{"formula": "tetragonal NaAuC2", "sg": "No. 123", "xc": "DFT-HSE06", "calculated band gap [eV]": 2.0}
{"formula": "tetragonal Fe6CoPt", "sg": "No. 139", "case": "Au on the Pt site (Au_Pt), 1 in 4", "xc": "DFT-PBEsol", "density of states within about 0.4 eV of the Fermi level [states/eV per atom]": 0.780, "spin polarisation near the Fermi level [%]": -36.34, "net spin moment of the cell [μB]": 71.95, "largest spin moment on one atom [μB]": 2.749}
{"formula": "monoclinic In2B2PAs3", "sg": "No. 8", "case": "neutral vacant B site (Va_B) (site 1 of 2), 32-atom cell", "xc": "DFT-HSE06", "calculated gap between filled and empty levels [eV]": 0.000}
{"formula": "tetragonal TiPtAuCu (1 0 0) surface", "sg": "No. 119", "case": "11.7 Å film", "xc": "DFT-r2SCAN", "mean distance to the nearest neighbour [Å]": 2.667, "distance between the film's outermost nuclei [Å]": 10.05, "shortest distance between two atoms [Å]": 2.565}
{"formula": "orthorhombic NiAgCu12Ge2", "sg": "No. 44", "xc": "SevenNet-l3i5 (machine-learned potential)", "volume [Å³ per atom]": 13}
{"formula": "monoclinic Ta5TiWCo5", "sg": "No. 8", "xc": "DFT-PBEsol", "remark": "not the ground state", "density of states within about 0.4 eV of the Fermi level [states/eV per atom]": 1.026, "spin polarisation near the Fermi level [%]": 5.27, "largest spin moment on one atom [μB]": 1.200, "energy of mixing from Ti6WCo5 and Ta6WCo5 in the Immm structure [meV/atom]": 0.471}
{"formula": "monoclinic ZrV2SnSe8", "sg": "No. 5", "xc": "rVV10", "density of states within about 0.4 eV of the Fermi level [states/eV per atom]": 0.579, "spin polarisation near the Fermi level [%]": 53.07, "largest spin moment on one atom [μB]": 1.233}
{"formula": "monoclinic ZnN2H4Te", "sg": "No. 4", "xc": "DFT-HSE06", "lattice constant a [Å]": 4.220, "lattice constant b [Å]": 6.985, "lattice constant c [Å]": 7.659, "lab value": "a = 4.222, b = 6.906, c = 7.303 Å (powder, X-ray diffraction, on the paper's own axes)"}
{"formula": "hexagonal CsLuTe2 (11-20) surface", "sg": "No. 194", "case": "11.0 Å film", "xc": "DFT-HSE06", "ionization potential [eV]": 4.4}
{"formula": "tetragonal Nb2WCrC2 (1 1 0) surface", "sg": "No. 99", "case": "8.9 Å film", "xc": "DFT-PBEsol", "surface energy [J/m²]": 2.5}
{"formula": "SmTlSe2", "sg": "R-3m", "xc": "mBEEF", "net magnetic moment [μB per atom]": 1.3}
{"formula": "trigonal GeBiTe3", "sg": "No. 162", "case": "two-dimensional structure, 4 layers", "xc": "r²SCAN+D3(BJ)", "ionization potential [eV]": 5.1}
{"formula": "tetragonal Fe4Co4Ni5", "sg": "No. 87", "xc": "DFT-HSE06", "density of states within about 0.4 eV of the Fermi level [states/eV per atom]": 0.250, "spin polarisation near the Fermi level [%]": -16.04, "largest spin moment on one atom [μB]": 3.334}
{"formula": "tetragonal RhCu2Al3", "sg": "No. 123", "xc": "DFT-HSE06", "remark": "doubtful: it includes the strain energy of another functional's geometry", "formation energy [eV per atom]": -0.6}
{"formula": "trigonal CdMn2Br6", "sg": "No. 162", "case": "two-dimensional structure, 2 layers", "xc": "HISS", "electron affinity [eV]": 3.1}
{"formula": "monoclinic CaV2O6", "sg": "No. 12", "case": "Ga on the vanadium site (Ga_V), 1 in 6", "xc": "DFT-PBEsol", "lattice constant a [Å]": 10.40, "lattice constant b [Å]": 3.639, "lattice constant c [Å]": 7.308, "mean distance from the doped site to its 5 nearest neighbours [Å]": 1.892, "change in volume per atom [%]": 0.295}
{"formula": "IrNi5Zn6", "sg": "Cmmm", "case": "(010) surface, 18.3 Å film", "xc": "DFT-PBEsol", "density of states within about 0.2 eV of the Fermi level [states/eV per atom]": 0.422}
{"formula": "trigonal Al2InSi3C3N3", "sg": "No. 157", "xc": "DFT-r2SCAN", "formation energy [eV per atom]": -0.7}
{"formula": "monoclinic LuO2", "sg": "No. 12", "case": "Ti on the Lu site (Ti_Lu), 1 in 8", "xc": "optB88-vdW", "net spin moment of the cell [μB]": 1, "largest spin moment on one atom [μB]": 0.227}
{"formula": "Fe2Pt2Ni3", "sg": "C2/m", "xc": "DFT-PBEsol", "volume [Å³ per atom]": 12}
{"formula": "In5GaP5As", "sg": "P3m1", "case": "neutral In vacancy (site 3 of 5), 48-atom cell, from the pure elements", "xc": "PBEsol+D3(BJ)", "remark": "doubtful: it includes the strain energy of another functional's geometry", "formation energy [eV]": 4.0}
{"formula": "orthorhombic CaZn2AlSi (0 1 0) surface", "sg": "No. 44", "case": "12.3 Å film", "xc": "DFT-PBEsol", "remark": "doubtful", "density of states within about 0.2 eV of the Fermi level [states/eV per atom]": 0.329}
{"formula": "monoclinic Fe4ZnGa", "sg": "No. 12", "xc": "WC", "net magnetic moment [μB per atom]": 1.5}
{"formula": "trigonal Hf2TaS2Se4", "sg": "No. 156", "case": "neutral vacant S site (Va_S) (next to 3 Ta), 36-atom cell, from the pure elements", "xc": "r²SCAN+rVV10+SOC", "remark": "doubtful: it includes the strain energy of another functional's geometry", "formation energy [eV]": 2.8}
{"formula": "monoclinic CrPtNi3 (1 0 0) surface", "sg": "No. 12", "case": "19.0 Å film", "xc": "r²SCAN+rVV10", "work function [eV]": 4.5}
{"formula": "orthorhombic V3Pd5", "sg": "No. 65", "case": "neutral vacant Pd site (Va_Pd) (site 3 of 3), 32-atom cell", "xc": "DFT-r2SCAN", "remark": "doubtful: the cells may be in different spin or electronic states, so their differences needn't come from the stated change", "density of states within about 0.4 eV of the Fermi level [states/eV per atom]": 0.925, "net spin moment of the cell [μB]": 20.47}
{"formula": "FePtCuNi2", "sg": "Pm", "xc": "DFT-PBEsol", "calculated band gap [eV]": 0.0}
{"formula": "Pt4In", "case": "(100)-oriented slab, about 9 Å thick ({310} on the underlying cubic axes), with Ir for the outermost Pt", "xc": "DFT-PBEsol", "work function [eV]": 5.0}
{"formula": "Hf6ZrNbN8", "sg": "C2", "xc": "DFT-PBEsol", "calculated band gap [eV]": 0.0}
{"formula": "hexagonal ZrNi2Zn3", "sg": "No. 191", "case": "neutral antisite Ni on the Zn sublattice (Ni_Zn), 36-atom cell, from the pure elements", "xc": "MACE-MPA-0 (machine-learned potential)", "formation energy [eV]": 0.0}
{"formula": "MgGeAs2", "sg": "I-42d", "case": "Ti substituting for Mg, 1 in 8", "xc": "GW (G₀W₀@r²SCAN)", "remark": "doubtful", "calculated widest gap near the Fermi level [eV]": 0.769}
{"formula": "trigonal ordered Ga0.75Al0.25Se", "sg": "No. 156", "case": "In on the Al site (In_Al) (site 2 of 2), 12.5% In", "xc": "rVV10", "calculated widest gap near the Fermi level [eV]": 0.516, "calculated gap between filled and empty levels [eV]": 0.516}